formula  symmetry  functional  mean atomic volume [Å^3/atom]  measured
Na2BeSe2  Ibam  r2SCAN+rVV10  20.7  -
CuZn  P213  r²SCAN  12.8  CuZn (Pm-3m): volume 12.77 Å³/atom (diffraction)
Cu2TaNbO6  C2/m  r2SCAN+U  13.7  -
AlSbTe3  R3m  HSE06+D3  30.9  -
Hf5Si3  I4/mcm  r²SCAN  18.2  -
WMo2O6  P-31m  r2SCAN+U  11.3  -
aluminium monosulfide  P63/mmc  HSE06+D3  20.9  -
Pt2InBi  P-6m2  r²SCAN  21.6  -
Cu2Si  P63/mmc  r²SCAN  12.3  -
Ga2Rh4O9  P-3c1  HSE06  10.2  -
trifluorosulfonium tetrafluoroborate  P3m1  rev-vdW-DF2  15.2  (SF3)(BF4) (Pnma): volume 13.77 Å³/atom (diffraction)
TiSi2O6  C2  r²SCAN  14.3  -